formula	space group	case	functional	volume [A^3/atom]	lab value
lead tetrafluoride (PbF4)	I4/mmm	-	LDA	13.2	volume 14.48 Å³/atom (diffraction)
LaYCu2	Amm2	-	SevenNet-0 (machine-learned potential)	23.2	-
TiAs	P63/mmc	at 5 GPa	r²SCAN-L	16.7	-
KAu2	Imma	-	PET-OMAD-S (machine-learned potential)	24.4	KAu2 (P63/mmc): volume 22.34 Å³/atom (diffraction)
KScTi2O6	Imm2	-	r2SCAN	11.1	-
CaZnRuSi2	I-4m2	-	r2SCAN	16.8	-
ordered NbAs0.5P0.5	Cm	-	r2SCAN	16.8	-
CdGaPSe	R3m	-	rMS-RPBEl	24.6	-
Li2CuBiS4	I-42m	-	HSE06	21.5	-
Ag2Ga2SSe3	C2	-	HSE06	24.2	-
SrInAlSe4	P4/nbm	-	PBEsol	27.8	-
Ca2In3GaTe8	Pm	(010) biaxial strain, ε = +3.6%	PET-OMat-S (machine-learned potential)	36.5	-
KLi2As	Pmmn	-	Hartree-Fock	25.4	-
CsBrF2	R-3m	(0001) biaxial strain, ε = +0.75%	r²SCAN+D3(BJ)	23.2	-
In2GaN3	P-3m1	uniaxially strained by -0.75% along [0001]	PET-OMat-S+D3(BJ) (machine-learned potential)	11.6	-
VW	Cmmm	-	PBEsol	14.3	-
OsGaAl	I4mm	-	PET-OMat-S (machine-learned potential)	14.2	-
MgHgZnSe3	P3m1	-3% biaxial strain in the (11-20) plane	LDA	24.5	-
La3Au2Zn	P4/mmm	-	HSE06	27.0	-
TeOS	P2_1/m	-	LDA	16.8	-
Sr2CdI6	P-31m	at a pressure of 4.5 GPa	r²SCAN+D3(BJ)	35.5	-
Na2MgSnSe4	I-4	at a pressure of 2 GPa	PBEsol	25.7	-
BaCuAs2	Cmcm	(001) biaxial strain, ε = -1.5%	r2SCAN	22.4	-
LiBa2NS	P4/mmm	-	PBEsol	23.2	-
Sn4CdSe5	I4/m	-	PBEsol	25.7	-
A15 V3Pb	-	-	BLYP	16.6	volume 15.04 Å³/atom (diffraction)
Cs2Ag2ThS4	C2/m	-	PBEsol	26.9	-
ordered Ge0.5Si0.5C	P-4m2	(001) biaxial strain, ε = +2%	GFN1-xTB (tight binding)	12.0	-
GaAsS4	I-4	-	AM05	24.5	-
Zn3SSe2	P3m1	-	PBEsol	21.2	-
LaNiAl3	I4mm	-	r2SCAN	19.2	-
HfScZn2	Fm-3m	-	r2SCAN	18.0	-